Calculated properties

Calculations on CuV2O6 (space group P-1) with HSEsol yield a V/N of 12.5 Å³/atom.
With Boltzmann equation in the hybrid HSE06, we obtain for Ga2Al4O9 (space group P-3c1) a ratio of coherences' conductivity κ_C to total lattice thermal conductivity at room temperature (Boltzmann equation, HSE06) of 5.29 %, a ratio of maximum to minimum directional lattice thermal conductivity at room temperature from the Boltzmann transport equation with HSE06 of 1.20, a HSE06 lattice thermal conductivity along the least conductive direction at room temperature of 14.3 W/m-K, a HSE06 mean relative line width of the phonon modes at room temperature from the Peierls-Boltzmann equation of 1.14 % and an average lattice thermal conductivity at room temperature from the Boltzmann transport equation (HSE06) of 15.26 W/m-K.
Calculations on TlCu2TaS4 (space group Ama2) with r2SCAN yield a formation enthalpy of -0.76 eV atom⁻¹.
Calculations on MnCo5Ga4 (space group P4/mmm) with r2SCAN yield a largest atomic magnetic moment of 3.30 μB, a magnetisation μ_0M of 0.48 T, a modulus of the electron spin polarization P(E_F) of 11 % and an energetic preference for ferromagnetism over the lowest-lying alternative ordering of 6 meV per magnetic atom.
Calculations on KCuZrSe3 (space group Cmcm) with r2SCAN yield a formation enthalpy of -1.33 eV atom⁻¹.
Calculations on the (101) surface of Ru3Si (space group P4/mmm) with r2SCAN yield an electron work function of 4.82 eV.
Experimentally, W (Im-3m) has a density of 19.3 g/cm³ (bcc, wire) and a cohesive energy of 203 kcal/mol (298 K). With r2SCAN, we obtain for bcc W a D_calc of 19.22 g/cm³, a signed distance to the hull of all other phases (positive above) of -3 meV per atom, a cohesive energy E_c of 7.99 eV atom⁻¹ and a density of states at the Fermi level of 0.37 per eV per atom.
Calculations on Sr3Pd3Cd (space group Cmcm) with r2SCAN yield a r2SCAN resistivity of a square wire of width 8 nm at room temperature, including any spin-orbit correction of 37.0 μΩ cm, a Drude relaxation time at room temperature of 21.8 fs, a Ziman resistivity ρ_e-ph at T = 77 K (r²SCAN plus SOC correction, if any) of 4.75 μΩ cm, a Drude plasma frequency calculated with r2SCAN of 3.18 eV, a d ln ρ_e-ph/dT at room temperature (r2SCAN, SOC-corrected where applicable) of 0.343 % per K and a ratio of worst-direction to best-direction resistivity in r2SCAN, after any SOC correction of 1.54.
Calculations on SrC2O2N2 (space group R3c) with r2SCAN yield a net magnetic moment μ of 0.00 Bohr magnetons per atom.
With HSE06, we obtain for ordered MgSe0.5S0.5 (space group P-4m2) (remark: without LO-TO splitting) a highest phonon wavenumber at q = 0 (without LO–TO splitting) of 330 cm-1.
With ensemble Monte Carlo (on r²SCAN's valleys corrected by HSE06), we obtain for ordered BeGe0.5Si0.5P2 (space group I-4) an electron drift velocity at 100 kV/cm of 1.12 10⁷ cm/s.
With HSE06, we obtain for CaCdO2 (space group P4/mmm) a hole Fermi surface complexity factor (HSE06) of 5.5, a smallest principal hole effective mass (HSE06) of 0.42 m₀, a largest principal hole effective mass (HSE06) of 1.60 m₀, a minimum vertical separation between the two highest valence bands near the VBM (HSE06) of 0.19 eV, an assured hole Fermi surface complexity factor (HSE06) of 3.9 and an assured DOS mass m_d* for holes from HSE06 of 2.03 m₀.
Calculations on wurtzite GaN with a fit to the RPA's screening (on r²SCAN's bands) yield a range-separation parameter of the model dielectric function of 1.42 Å⁻¹.
Calculations on the (010) surface of RbAlTi3O8 (space group Cm) with r2SCAN yield a surface formation energy of 1.48 J m-2.
Calculations on geikielite (MgTiO3) with derived from HSE06, and from the Bethe-Salpeter equation (on r²SCAN's bands, from G0W0's gap), with any spin-orbit correction yield an excitation energy of the lowest optically active exciton, including any spin-orbit correction of 4.89 eV.
Experiment gives LaMn2Si2 (I4/mmm) a volume of 17.96 Å³/atom (diffraction). With r2SCAN, we obtain for LaMn2Si2 (space group I4/mmm) a V/N of 18.5 Å³/atom.